PBEsol+U run on CaZnAs (space group C2/m) finished: calculated Eg = 0.4 eV
PBEsol+DMFT run on TiPt5P (space group P4/mmm) finished: calculated Eg = 0.0 eV
r2SCAN+D3(BJ)-ATM run on (10-10) TiCu2 surface (space group P6/mmm), thickness t = 3.6 Å finished: calculated Eg = 0.0 eV
HSEsol run on Ca4Sn2N (space group I41/amd), (001) surface, 7.2 Å film finished: calculated Eg = 0.0 eV
DFT (PBEsol) run on AlNi6Cu (space group P4/mmm) finished: calculated Eg = 0.0 eV
DFT (r2SCAN) run on (001) CdHfF6 surface (space group Fm-3m), thickness t = 12.6 Å finished: calculated Eg = 6.0 eV
rVV10 run on SnZnSeTe (space group P6_3mc), sheet, number of layers: 2 finished: calculated Eg = 0.7 eV
hybrid DFT (HSE06) run on (001) TiCo4Ge6 surface (space group I-42m), thickness t = 12.7 Å finished: calculated Eg = 0.0 eV
DFT (PBEsol) run on (110) HfMoN surface (space group P4/nmm), thickness t = 9.0 Å finished: calculated Eg = 0.0 eV
hybrid DFT (HSE06) run on BAl3Sb2As2 (space group Cmm2) finished: calculated Eg = 0.5 eV
r2SCAN+SOC run on SrAuZn2Sn (space group I4mm) finished: calculated Eg = 0.0 eV
BEEF-vdW run on (010) Sc2Te3 surface (space group Immm), thickness t = 11.5 Å finished: calculated Eg = 0.7 eV
DFT (PBEsol) run on TaVCr4Mo2 (space group P-4m2) finished: calculated Eg = 0.0 eV
HSEsol run on BaNb2O6 (space group Pbam), (100) surface, 9.1 Å film finished: calculated Eg = 3.7 eV [experimental value: bulk BaNb2O6 (C2221): band gap = 3.84 eV (powder, diffuse reflectance)]
DFT (r2SCAN) run on (110) HfZr3VN5 surface (space group I4mm), thickness t = 9.0 Å (remark: not the ground state) finished: calculated Eg = 0.0 eV
hybrid DFT (HSE06) run on WSnS2Se2 (space group Cm), sheet, 1 layer finished: calculated Eg = 0.0 eV
hybrid DFT (HSE06) run on Cs4KCuO2Te (space group P4/mmm) finished: calculated Eg = 2.0 eV
DSH run on CsCuCdSeS (space group C2/m) finished: calculated Eg = 3.9 eV
HISS+SOC run on (11-20) TaVMoC2 surface (space group R3m), thickness t = 7.6 Å finished: calculated Eg = 0.0 eV
hybrid DFT (HSE06) run on K2MgZrSe3S (space group Pm) finished: calculated Eg = 1.8 eV
DFT (PBEsol) run on (10-10) Zr3Co2Cu3 surface (space group P-62m), thickness t = 11.3 Å finished: calculated Eg = 0.0 eV
AM05 run on ZrAuGa (space group P63mc) finished: calculated Eg = 0.0 eV
optB86b-vdW run on AlCu, (010) film, about 8 Å thick (on the ordered crystal's own axes), with In for the outermost Al finished: calculated Eg = 0.0 eV
DFT (r2SCAN) run on (100) BaIn2Te4 surface (space group I422), thickness t = 12.7 Å finished: calculated Eg = 1.6 eV
r2SCAN+D3(BJ)-ATM run on (100) AgAlO2 surface (space group Pna2_1), thickness t = 5.3 Å finished: calculated Eg = 2.0 eV [experimental value: bulk AgAlO2 (orthorhombic β, Pna21): band gap = 2.95 eV]
hybrid DFT (HSE06) run on InAlN2 (space group Pna21), (010) surface, 16.6 Å film finished: calculated Eg = 2.6 eV [experimental value: Al0.5In0.5N (alloy, wurtzite, P63mc): optical gap = 2.56 eV (film, sputtered on sapphire, degenerate n-type 10^20-10^21 cm-3, Burstein-Moss shifted)]
MGGAC run on PdCrO4 (space group I4_1md) finished: calculated Eg = 0.0 eV
BEEF-vdW run on (11-20) SrCaAu2Zn2 surface (space group P-3m1), thickness t = 4.5 Å finished: calculated Eg = 0.0 eV
hybrid DFT (HSE06) run on AlSiS3 (space group P-31m) finished: calculated Eg = 2.7 eV
HSE12s run on Fr2SnI4 (space group I4/mmm) finished: calculated Eg = 1.3 eV
mBEEF run on CaZnPb, (10-10) film, t ≈ 12 Å, outermost Zn atoms replaced with Hg finished: calculated Eg = 0.0 eV
HISS run on (100) Sr2Cu2Zn surface (space group Immm), thickness t = 6.3 Å finished: calculated Eg = 0.0 eV